DFT results

| compound | symmetry | experiment | method | remark | volume [Å³/atom] |
|---|---|---|---|---|---|
| Zr8CuNiGa2 | P422 | - | PET-OMat-S (machine-learned potential) | - | 19.5 |
| Li2B2Se3S | C2 | - | r2SCAN meta-GGA | - | 17.0 |
| LiVSi2O6 | C2/c | volume 10.33 Å³/atom (diffraction) | DFT (PBEsol) | - | 10.3 |
| W2S3Se | P21/m | - | rev-vdW-DF2 | - | 18.7 |
| wurtzite HgSe | P63mc | HgSe (F-43m): volume 27.98 Å³/atom (diffraction) | Stillinger-Weber (force field) | - | 28.1 |
| Y2NiGe6 | Amm2 | - | r2SCAN meta-GGA | - | 19.1 |
| Al7GaN4P4 | P1 | - | HSE06 hybrid DFT | - | 14.8 |
| In3S4 | Fd-3m | volume 22.02 Å³/atom (diffraction) | DFT-LDA | - | 23.2 |
| Au2Al | Cmc21 | - | r2SCAN meta-GGA | - | 17.2 |
| CoPt3Se6 | R-3 | - | r2SCAN+rVV10 | - | 19.8 |
| Sn5S6 | C2/m | - | DFT (PBEsol) | - | 24.8 |
| LiCu4Zn4 | I4/mmm | - | r2SCAN+SOC | - | 12.5 |
| AgCu2AsSe4 | Fmm2 | - | DFT (PBEsol) | - | 22.3 |
| O3-NaCoO2 | R-3m | - | r2SCAN meta-GGA | - | 9.3 |
| beta-SrCN2 | R-3m | volume 17.12 Å³/atom (293 K, diffraction) | HSE06 hybrid DFT | - | 17.2 |
| SrPbHf2O6 | Cm | - | DFT (PBEsol) | - | 14.9 |
| VFe3 | Fmmm | - | r2SCAN meta-GGA | doubtful | 12.2 |
| CsBrF | I4/mmm | - | DFT-LDA | - | 27.7 |
| Sn2SiTe2SeS | Cm | - | PET-OMat-S (machine-learned potential) | - | 36.1 |
| ZrPdSn | P63/mmc | ZrPdSn (F-43m): volume 21.05 Å³/atom (diffraction) | DFT (PBEsol) | - | 18.8 |
| Ca2N2S | C2/c | - | r2SCAN meta-GGA | - | 17.5 |
| Y2CoS | P21/m | - | DFT (PBEsol) | - | 20.3 |
| Pt4NiAu | P4/mmm | - | EAM (force field) | - | 14.6 |
| SrY4Pt4 | C2/m | - | r2SCAN meta-GGA | - | 25.6 |
| BaPdAgZn | R3m | - | r2SCAN meta-GGA | - | 24.8 |
| Co6Mg3AlSi2 | Immm | - | MS0 | - | 11.5 |
| RuPdSb | F-43m | - | optB88-vdW | - | 19.5 |
| Sn4P7N | R3 | - | DFT (PBEsol) | - | 19.6 |
| beta1-K2UF6 | - | volume 15.49 Å³/atom (diffraction) | DFT (PBEsol) | - | 15.2 |
| ScAu3 | Pmmn | - | DFT (PBEsol) | - | 17.4 |
| Cd4Au4In3Sn | P-43m | - | r2SCAN meta-GGA | - | 23.3 |
| HfBi2 | P4/nmm | - | PET-MAD-S 1.6 (machine-learned potential) | - | 27.1 |